Ag<sub>3</sub>Ti<sub>4</sub>ZnZr<sub>4</sub> (space group I4mm, No. 107) / DFT-HSE06 / density of electronic states g(E) within roughly 0.4 eV on either side of the Fermi level 0.504 states/eV per atom
Mg2GeO4 (space group Fd-3m), at 7.5 GPa / DFT-r2SCAN / atomic volume 9.6 A^3/atom; vs lab value: Mg2GeO4 (Fd-3m) at ambient pressure: volume 10.01 Å³/atom (diffraction)
CuMn2NbO6 (space group R3) / CHGNet 0.3.0 (machine-learned potential) / atomic volume 11.8 A^3/atom
AsLiSn (space group R-3m, No. 166) / DFT (LDA) (remark: doubtful: it includes the strain energy of another functional's geometry) / E<sub>form</sub> -0.38 eV per atom
AgBr<sub>5</sub>Mg<sub>2</sub> (space group Cmcm, No. 63) / PBE0-1/3 / atomic volume 27.9 A^3/atom
CCoIrMgRu (space group Pmmm, No. 47) / DFT (LDA) / bulk modulus B 254 GPa
CdSc2Zr (space group P4/mmm) / BEEF-vdW / density of electronic states g(E) within roughly 0.2 eV on either side of the Fermi level 1.108 states/eV per atom / Fermi velocity averaged over the Fermi surface 2.293 10⁵ m/s
Ba2CdO3 (space group I4/mmm), on the lattice of Sr2CdO3 / MS2 / directionally averaged hole effective mass (harmonic mean) 0.884 m0
Hf2CSb (space group P63/mmc) / optPBE-vdW / E<sub>form</sub> -0.78 eV per atom
O<sub>4</sub>SiSn (space group Cmmm, No. 65) / DFT-PBEsol / bulk modulus B 242 GPa
F<sub>6</sub>Fe<sub>2</sub>Pb (space group P-31m, No. 162) / DFT-PBEsol / E<sub>form</sub> -2.00 eV per atom
tetragonal Ni12AlBi3 (space group P4/mmm) / DFT-PBEsol / wavenumber of the lowest-lying optical phonon at the Brillouin zone centre (negative if imaginary) 55.81 cm-1
La3ScAl5Ga6 (space group F222) / DFT-r2SCAN (remark: doubtful: it includes the strain energy of another functional's geometry) / E<sub>form</sub> -0.59 eV per atom
AlGaS<sub>4</sub>Zn (space group I-4, No. 82), -1.2% isotropic strain within the (001) plane / DFT-r2SCAN / out-of-plane strain ε<sub>⊥</sub> for the (001) orientation 1.151 %
MnAl (space group Pm-3m), +1.5% uniaxial strain along [111], other dimensions held / PBEsol+SOC / net spin moment 0.94 μB per atom
Al<sub>2</sub>B<sub>2</sub>Mn<sub>2</sub>Ni (space group Cmmm, No. 65) / DFT-PBEsol / E<sub>form</sub> -0.55 eV per atom